r²SCAN predicts that WB2 (space group R-3m) has an atomic volume of 9.5 Å³/atom. Measurements on WB2 (P6/mmm) find a volume of 8.03 Å³/atom (diffraction).
r2SCAN+DMFT on the frontier bands at 600 K predicts that NaSe₂Ti (space group R3̄m) (bands: r2scan, kelvin: 600) has a z component of the instantaneous local moment in frontier-band DMFT of 1.02 μ_B.